First-principles data

Experimentally, TaVO5 (Pnma) has a volume of 16.19 Å³/atom (diffraction). According to PBEsol, TaVO₅ (Pmc2₁) has a volume of 15.4 Å³ per atom.

As measured, C5H6N2O5 (P-1) at ambient pressure has a volume of 9.51 Å³/atom (298 K, diffraction). At the rVV10 level, C₅H₆N₂O₅ (P1̄) (at 2 gigapascals) shows a volume of 8.3 Å³ per atom.

According to rSCAN, In₂CuSn (Fm3̄m) (at 4 gigapascals) has a volume of 21.4 Å³ per atom.

According to BEEF-vdW, C₆Cl₄S₆Ru₂ (C2/m) (at 2 gigapascals) has a volume of 24.8 Å³ per atom.

At the SevenNet-l3i5 (machine-learned potential) level, Sc₃IrO₆ (R3̄) (-0.5% isotropic strain within the (0001) plane) shows a volume of 12.1 Å³ per atom.

According to HSE06, Ni₅In₃ (Cmmm) (-0.8% isotropic strain within the (010) plane) has a volume of 13.9 Å³ per atom.

Experimentally, unstrained InSb (F-43m) has a volume of 33.85 Å³/atom (diffraction). At the r2SCAN level, zinc-blende InSb (F-43m) (+0.8% biaxial strain in the (110) plane) shows a volume of 35.6 Å³ per atom.

According to EAM (force field), CoAu₅ (Cmmm) (remark: not the ground state) has a volume of 16.0 Å³ per atom.